Simulation summary

crystal & symmetry & system & functional & formation energy [eV/atom] & expt. \\
\hline
ordered Mg0.5Zn0.5S & Pna21, #33 & - & r2SCANh & -1.34 & - \\
LiPF6 & R-3, #148 & - & r2SCAN+rVV10 & -3.00 & formation enthalpy -2296 kJ/mol (298.15 K) \\
KLaO2 & R-3m & - & r2SCANh & -2.87 & - \\
Sr2PtGa & R3m, #160 & - & vdW-DF-cx & -0.65 & - \\
MgSbO3 & R3, #146 & nonmagnetic calculation & r²SCAN & -1.99 & - \\
BaAgIn6 & P4/mmm, #123 & - & r²SCAN & -0.35 & - \\
Sc8As4Se3 & C2/m, #12 & - & r²SCAN & -1.58 & - \\
NaInSi2O6 & C2/c, #15 & - & r2SCAN+rVV10 & -2.69 & - \\